We ran HSE06, as a correction to r²SCAN on the (110) CsCuO surface [Cmcm] and found that its depth of the HSE06 conduction band minimum below the vacuum level is 0.06 eV and its ionization energy of the lowest-energy surface (HSE06) is 2.31 eV. We ran DFT (r²SCAN) on MgVO3 [Cmcm] (start: r²SCAN) and found that its r2SCAN mean-field band gap underlying one-shot GW is 1.94 eV. When CsCl-type YCd is calculated with r2SCAN meta-GGA, the calculated density is 6.41 g cm⁻³, the energy relative to the most stable decomposition products is -64 meV/atom, the crystal binding energy relative to isolated atoms is 3.00 eV per atom and the density of states at the Fermi level is 0.80 per eV per atom. When Sc3SnN [Pm-3m] is calculated with r²SCAN, harmonic, the lowest zone-center optical phonon frequency from r2SCAN (imaginary modes shown as negative) is 153 1/cm, the highest optical phonon frequency at the Gamma point calculated with r2SCAN without LO/TO splitting is 478 1/cm, the lowest cell-doubling phonon frequency (r2SCAN, negative if imaginary) is 76 1/cm, the frequency of the most unstable phonon mode from r2SCAN (negative, or 0 if all modes are stable) is 0 1/cm, the ω_max (r2SCAN) is 478 1/cm and the average phonon frequency (r2SCAN) is 239 1/cm. As measured, Au2S (Pn-3m) has a volume of 21.09 Å³/atom (diffraction). We ran r2SCAN meta-GGA on Au2S [Pn-3m] and found that its cell volume per atom is 25 Å^3/atom. We ran HSE06 (on a learned potential's structures, which DFT didn't relax again where its forces were small, with any size correction from that potential's own relaxations, and in HSE06's lattice) on Lu4Al2O9 [P21/c] and found that its HSE06-calculated migration energy E_m of Cu_i along the easiest route is 0.315 eV. When interstitial S in MoPt3Si4 [Pnma] is calculated with r2SCAN meta-GGA, the E_bind (single S interstitial) is -4.19 eV, the ΔV on adding one S atom is 26.8 Å³ and the change in total magnetic moment of the cell on adding one S atom is 0.00 μ_B. When monoclinic CuF2 [P21/c] is calculated with r2SCAN meta-GGA, the net magnetization is 0.0 μ_B/atom.